Calculated properties

HSE12 predicts that KNaTeBr4Cl2 [No. 5] has a lowest Γ-point phonon frequency excluding acoustic modes (imaginary reported as negative) of 21.01 cm^-1.

MACE-MPA-0 (machine-learned potential) predicts that Y2Cu3Zn intermetallic [No. 166] has a lowest Γ-point phonon frequency excluding acoustic modes (imaginary reported as negative) of 82.69 cm^-1.

r²SCAN predicts that Ag2HgSiS3Te [No. 8] has a lowest Γ-point phonon frequency excluding acoustic modes (imaginary reported as negative) of 17.51 cm^-1.

r²SCAN predicts that CsRb3H4Se4 [No. 1] (-3% strain along [100], no Poisson relaxation) has a lowest Γ-point phonon frequency excluding acoustic modes (imaginary reported as negative) of 25.47 cm^-1, a mean clamped-ion dielectric constant of 2.903 and a directionally averaged long-wavelength refractive index of 1.704.

r2SCAN+D3(BJ) predicts that KBrF2 [No. 194] has a lowest Γ-point phonon frequency excluding acoustic modes (imaginary reported as negative) of -27.94 cm^-1, a mean clamped-ion dielectric constant of 2.178, a directionally averaged long-wavelength refractive index of 1.476 and an optical birefringence (extraordinary minus ordinary) of 0.223.

GGA-PBEsol gives Sc3AgAl2 intermetallic [No. 123] (at the lattice parameters of Sc3CuAl2) a lowest Γ-point phonon frequency excluding acoustic modes (imaginary reported as negative) of 102.4 cm^-1.

GGA-PBEsol gives NbSiBi [No. 129] a lowest Γ-point phonon frequency excluding acoustic modes (imaginary reported as negative) of 84.78 cm^-1.

GGA-PBEsol predicts that ZnPb3S3Se [No. 160] has a lowest Γ-point phonon frequency excluding acoustic modes (imaginary reported as negative) of 32.38 cm^-1.

GGA-PBEsol gives double perovskite Sr2AlTaO6 [No. 225] a lowest Γ-point phonon frequency excluding acoustic modes (imaginary reported as negative) of -49.00 cm^-1, a mean clamped-ion dielectric constant of 4.386, a directionally averaged long-wavelength refractive index of 2.094 and an optical birefringence (extraordinary minus ordinary) of 0.000.

r²SCAN gives V8Au intermetallic [No. 139] (-1% (001) biaxial strain) a lowest Γ-point phonon frequency excluding acoustic modes (imaginary reported as negative) of 122.5 cm^-1.

r²SCAN gives CsKSbF6 [No. 156] (at the lattice parameters of CsKBiF6) a lowest Γ-point phonon frequency excluding acoustic modes (imaginary reported as negative) of 38.36 cm^-1.

r²SCAN predicts that fergusonite LuTaO4 [No. 15] (-1.6% (001) biaxial strain) has a lowest Γ-point phonon frequency excluding acoustic modes (imaginary reported as negative) of 112.2 cm^-1, a mean clamped-ion dielectric constant of 4.453 and a directionally averaged long-wavelength refractive index of 2.110. In the lab, unstrained LuTaO4 (M'-type fergusonite, P2/a, P2/c) shows an electronic permittivity of 4.18 (ceramic, 300 K, infrared reflectivity fit).